DFT results

BaAuSn<sub>3</sub> (I4mm) (-2% biaxial strain parallel to (001)) was studied in HSE, where its calculated band gap equals 0.0 eV.
Within GGA-PBEsol, hcp Cd (at p = 4.5 GPa) is found to have a lowest optical phonon at the zone centre (negative if imaginary) of 51.73 cm⁻¹.
Within PBEsol+SOC, Fe<sub>7</sub>InN<sub>2</sub> (Fm-3m) is found to have a net moment of 1.3 μB/atom.
face-centered cubic Ag (+1.5% biaxial strain in (110), no Poisson relaxation) was studied in GGA-PBEsol, where its density of states within about 0.2 eV of the Fermi level equals 0.268 states/eV per atom, its mean Fermi velocity equals 14.07 10⁵ m/s, its energy relative to the unstrained cell equals 5.716 meV/atom and its mean in-plane stress, positive in tension equals 3.617 GPa.
Within PET-MAD-S 1.6 (machine-learned potential), Pd<sub>2</sub>CuSn<sub>4</sub> (R-3m) (remark: without LO-TO splitting) is found to have a top optical phonon of 202 cm-1.
Within HSE06+BSE, FePO<sub>4</sub> (C2) is found to have a binding energy of the lowest direct exciton of 1.793 eV and an energy of the lowest bright exciton of 2.752 eV.
Within BEEF-vdW, Zr<sub>4</sub>Pt<sub>2</sub>NiPd (P1) is found to have a density of states within about 0.4 eV of the Fermi level of 0.851 states/eV per atom.
Within HSE, Li<sub>3</sub>TaNb<sub>2</sub>Co<sub>3</sub>Al<sub>3</sub> (P1) (remark: doubtful: it includes the strain energy of another functional's geometry) is found to have an energy relative to the Imm2 order with 100% unlike pairs of 167.9 meV/atom.
Pt<sub>5</sub>InGe (P4/mmm) (+1.5% biaxial strain parallel to (001)) was studied in r2SCAN+SOC, where its density of states within about 0.2 eV of the Fermi level equals 0.513 states/eV per atom.
Within EAM (force field), CoPt<sub>2</sub>Ni<sub>8</sub> (C2/m) (-0.5% biaxial strain parallel to (010)) is found to have a volume of 11 Å³/atom.
Pd<sub>5</sub>Ag<sub>2</sub>Se (I4mm) (with the lattice vectors of Pd<sub>5</sub>Ag<sub>2</sub>Te) was studied in GGA-PBEsol, where its mean distance from the Se site to its 9 nearest neighbours equals 2.727 Å.
V3GaO8 (Cm) (spins ferromagnetic) was studied in GAM (remark: doubtful: it includes the strain energy of another functional's geometry), where its energy of formation equals -1.9 eV/atom.
Within GGA-PBEsol, VNi<sub>7</sub> (Fm-3m) (+1% biaxial strain parallel to (001)) is found to have a volume of 11 Å³/atom.
Within GGA-PBEsol, Ca2AlNbO6 (Fm-3m) is found to have a volume of 11 Å³/atom.
Within HSE, Ti<sub>3</sub>Ag<sub>3</sub>Ir<sub>2</sub> (R-3m) (remark: doubtful: it includes the strain energy of another functional's geometry) is found to have an energy of formation of 0.0 eV/atom.
Hg<sub>3</sub>Zn<sub>3</sub>S<sub>4</sub>Se<sub>2</sub> (P3m1) (uniaxially strained by +1.5% along [11-20]) was studied in Stillinger-Weber (force field), where its volume equals 23 Å³/atom.
NbCo<sub>4</sub>Ti<sub>5</sub> (P4/mmm) was studied in SevenNet-0 (machine-learned potential) (remark: doubtful: it relaxed to a cell whose proportions differ from the given one's by over 8%), where its volume equals 14 Å³/atom.
MnFeZn2 (I4/mmm) (at 3 GPa) was studied in r²SCAN, where its volume equals 13 Å³/atom.
Within OFR2, Ni (Fm-3m) is found to have a volume of 10 Å³/atom. In the lab, it shows a volume of 10.94 Å³/atom (diffraction).
Within mBEEF, Sn<sub>3</sub>ZrSSe<sub>7</sub> (Cm) is found to have a calculated band gap of 0.4 eV.
RuGa<sub>2</sub> (P4/mmm) was studied in GGA-PBEsol, where its elastic Debye temperature equals 312.2 K. In the lab, RuGa2 (orthorhombic TiSi2 type, Fddd) shows a Debye temperature of 450 K (ceramic, from elastic constants, ultrasonic pulse echo).
Within HSE06+D3(BJ), RuOCl2 (Immm) (at 6 GPa) is found to have a volume of 16 Å³/atom.
Within r²SCAN, Zr2TiCu3 (P4/mmm) is found to have a density of 7.128 g/cm³, a mean distance to the nearest neighbour of 2.731 Å, a lattice constant a of 3.194 Å, a lattice constant c of 9.615 Å and a mean distance from the Cu site to its first shell of neighbours of 2.902 Å.
Mo<sub>2</sub>STe<sub>3</sub> (Pm) was studied in r2SCAN+rVV10, where its calculated band gap equals 0.0 eV.
Within GGA-PBEsol, Sc<sub>2</sub>HfPd (P4/mmm) is found to have a volume of 20 Å³/atom.
YAgCuPb (F-43m) was studied in GGA-PBEsol, where its density of states within about 0.2 eV of the Fermi level equals 0.335 states/eV per atom, its mean Fermi velocity equals 8.482 10⁵ m/s, its shear modulus (Hill average) equals 19.35 GPa, its Young's modulus (Hill average) equals 53.78 GPa, its elastic constant C11 equals 90.93 GPa and its elastic constant C12 equals 76.50 GPa.
Within BEEF-vdW, Hf<sub>4</sub>SnS<sub>3</sub>Se<sub>7</sub> (P3m1) (remark: doubtful: it includes the strain energy of another functional's geometry) is found to have an energy of formation of -1.2 eV/atom.
LuAlO<sub>3</sub> (R3m) was studied in HSE, where its energy of formation equals -3.3 eV/atom.
Ti<sub>6</sub>SiC<sub>2</sub> (P-6) was studied in r²SCAN, where its volume equals 13 Å³/atom.
Ag3CuS2 (I41/a) (+1.6% biaxial strain in the (001) plane, other dimensions held) was studied in r²SCAN, where its median energy of the optical transitions equals 4.141 eV, its energy relative to the unstrained cell equals 2.062 meV/atom and its mean in-plane stress, positive in tension equals 1.218 GPa.
Cu<sub>2</sub>TlAlSe<sub>4</sub> (I-42m) was studied in SevenNet-0 (machine-learned potential), where its bulk modulus equals 52 GPa.
Within optB88-vdW, Cu<sub>2</sub>HgSiO<sub>4</sub> (Pmn2<sub>1</sub>) is found to have a calculated band gap of 0.0 eV.